Simulation summary

AM05 run on rhombohedral Hf2InN [R-3m, no. 166] finished: volume = 16.3 Å³/atom
r2SCAN run on cubic S4TaTl3 [I-43m, no. 217] finished: lattice constant a = 7.747 Å, density = 6.589 g/cm³, mean distance to the nearest neighbour = 2.610 Å [experiment: a = 7.67 Å (diffraction)]
r2SCAN run on rhombohedral CdGaSbTe [R3m, no. 160], fixed HgGaSbTe cell finished: mean distance to the nearest neighbour = 2.709 Å, mean distance from the Cd site to its 4 nearest neighbours = 2.813 Å
PBEsol run on SrTiSb [I4/mmm] finished: density of states within about 0.2 eV of the Fermi level = 1.044 states/eV per atom, shear modulus (Hill average) = 28.07 GPa, Young's modulus (Hill average) = 69.06 GPa, elastic constant C11 = 89.03 GPa, elastic constant C12 = 37.31 GPa, elastic constant C13 = 30.30 GPa
PET-OMAD-S (machine-learned potential) run on BaLa3Pd [Pm-3m] finished: shear modulus (Hill average) = 14.38 GPa, Young's modulus (Hill average) = 38.37 GPa, elastic constant C11 = 96.07 GPa, elastic constant C12 = 9.83 GPa, elastic constant C44 = 5.38 GPa, Poisson's ratio (Hill average) = 0.334
PET-OMAD-S (machine-learned potential) run on trigonal As2Ca2Sr [P-3m1, no. 164] finished: bulk modulus = 38 GPa
PET-OMAD-S+D3(BJ) (machine-learned potential) run on rhombohedral SSe2Y2 [R-3m, no. 166] finished: elastic constant C44 = 19.39 GPa, Poisson's ratio (Hill average) = 0.259
MACE-MPA-0 (machine-learned potential) run on monoclinic LiMgO2Rb [C2/m, no. 12] finished: volume = 14.7 Å³/atom
HSE06 run on orthorhombic CGe2SiSn4 [Amm2, no. 38], ε_[100] = -0.8%, uniaxial finished: theoretical band gap = 0.00 eV
optB86b-vdW run on orthorhombic AlB2GaP4 [Amm2, no. 38] finished: volume = 15.8 Å³/atom
r2SCAN run on tetragonal CoGeIrTi [I-4m2, no. 119], ε_[001] = -1%, uniaxial finished: mean transverse strain = 0.327 %
vdW-DF run on Na3VO4 [P-43m] finished: shear modulus (Hill average) = 18.84 GPa, Young's modulus (Hill average) = 49.71 GPa, elastic constant C11 = 68.36 GPa, elastic constant C12 = 34.67 GPa, elastic constant C44 = 20.30 GPa